L12 Pt3Ga (space group Pm-3m) / r2SCAN+rVV10 (remark: doubtful: it includes the strain energy of another functional's geometry) / E_f -0.47 eV atom⁻¹ [measured: formation enthalpy = -165 kJ/mol (powder, direct synthesis calorimetry at 1373 K)]
NaBiTe2 (space group R-3m) / SevenNet-0 (machine-learned potential) / E_f -0.58 eV atom⁻¹
SrTi2ZrO6 (space group P4/mmm) / DFT (PBEsol) / E_f -2.91 eV atom⁻¹
Sn2ZrTiO6 (space group P4/mmm) / DFT (PBEsol) / E_f -2.35 eV atom⁻¹
WMoS2Se2 (space group Pm) / DFT (PBEsol) (remark: doubtful: it includes the strain energy of another functional's geometry) / E_f -0.81 eV atom⁻¹
PbSiCSn (space group P3m1) / DFT (PBE) (remark: doubtful: it includes the strain energy of another functional's geometry) / E_f 0.46 eV atom⁻¹
PbGeCS (space group P3m1) / r2SCAN+D3(BJ) (remark: doubtful: it includes the strain energy of another functional's geometry) / E_f 0.38 eV atom⁻¹
Ba3ZrSn2O9 (space group P4/mmm) / DFT (PBEsol) / E_f -2.71 eV atom⁻¹
ordered Sn0.25Ge0.375Si0.375 (space group Cm) / PET-OMat-S (machine-learned potential) / E_f 0.12 eV atom⁻¹
FeTaN2 (space group P-6m2) / PET-OMat-S (machine-learned potential) / E_f -0.49 eV atom⁻¹
InGaP2 (space group P-4m2) / revPBE+D3(BJ) (remark: doubtful: it includes the strain energy of another functional's geometry) / E_f -0.23 eV atom⁻¹
Ge5Si7 (space group P3m1) / PW91 (remark: doubtful: it includes the strain energy of another functional's geometry) / E_f 0.05 eV atom⁻¹
Mn2Se3 (space group R-3) / revTPSS (remark: doubtful: it includes the strain energy of another functional's geometry) / E_f -0.43 eV atom⁻¹
ordered W0.5Mo0.5Se2, 2D slab / DFT (r2SCAN) (remark: doubtful: it includes the strain energy of another functional's geometry) / E_f -0.67 eV atom⁻¹
Mo3InS3 (space group P63/m) / DFT (LDA) / E_f -0.63 eV atom⁻¹
Pb2HfTiO6 (space group Amm2) / revTPSS (remark: doubtful: it includes the strain energy of another functional's geometry) / E_f -2.44 eV atom⁻¹